DFT results

At the MACE-MPA-0 (machine-learned potential) level, Sr3GeO (Pnma) shows a V/N of 25.9 Å3/atom. Measurements on it find a volume of 25.73 Å³/atom (diffraction).